At the PBEsol level, orthorhombic Sn3PbSi2 (Imm2, no. 44) shows a bulk modulus of 49 GPa. According to DD-RSH-CAM, monoclinic Mg3Zn3HfO8 (C2/m, no. 12) has a theoretical bandgap of 5.55 eV. According to PET-OMAD-S (machine-learned potential), tetragonal MgZn2SSe2 (I-4m2, no. 119) (ε_biax = +1% in the (100) plane) has an average lattice thermal conductivity at 300 K of 11.67 W/m·K, a lattice contribution to the thermal conductivity normal to the c axis at 300 K of 13.43 W/m·K and an isotopically pure lattice thermal conductivity κ_pure at 300 K, averaged over x, y and z of 12.16 W/m·K. At the HSE06+D3(BJ) level, monoclinic Ga6Se5S (Cm, no. 8) shows a mh* (harmonic average over directions) of 0.302 m_0, a G_VRH of 23.45 GPa, a VRH-averaged elastic modulus E of 58.25 GPa, a highest zone-center phonon frequency of the computed cell of 332.4 cm^-1, a mixing enthalpy with respect to R-3m GaS and R-3m GaSe of 2.535 meV per atom and a Poisson's ratio (Voigt–Reuss–Hill average) of 0.242. Experimentally, unstrained NaBr (Fm-3m) has a volume of 26.65 Å³/atom (305 K, diffraction). At the PBEsol level, B1 NaBr (+1% [110] uniaxial strain) shows an atomic volume of 26.0 Å^3/atom. According to r2SCAN, In4N2AsSb (Pmm2) has a lattice parameter a of 3.914 Å, a unit-cell edge length b of 8.030 Å, a unit cell dimension c of 5.743 Å, a crystallographic density Dx of 6.291 g/cc and a mean nearest-neighbour (NN) spacing of 2.359 Å. At the MACE-MPA-0 (machine-learned potential) level, Zr2Ti2PbP (I4mm) shows a formation energy per atom of -0.63 eV atom⁻¹. At the PBEsol level, cubic TaRuCoZn (F-43m, no. 216) shows a bulk modulus of 241 GPa. At the rVV10 level, Sn2PtS4Se2 (C2/m) (+1% biaxial strain in the (100) plane, other dimensions held) (remark: doubtful: the gap is so narrow that the bands may be crossed or inverted) shows a theoretical minimum vertical band gap of 0.672 eV. According to BLYP, orthorhombic Cu2ZnSiS2Se2 (Fmm2, no. 42) (ε_biax = -3% in the (001) plane) has an atomic volume of 20.7 Å^3/atom. According to PET-OMat-S (machine-learned potential), rhombohedral CaPbTe2 (R-3m, no. 166) has a formation energy per atom of -1.02 eV atom⁻¹. At the r2SCAN level, Ba3LaY3O9 (R3) (remark: without LO-TO splitting) shows a highest phonon wavenumber at q = 0 (without LO–TO splitting) of 643 cm^-1.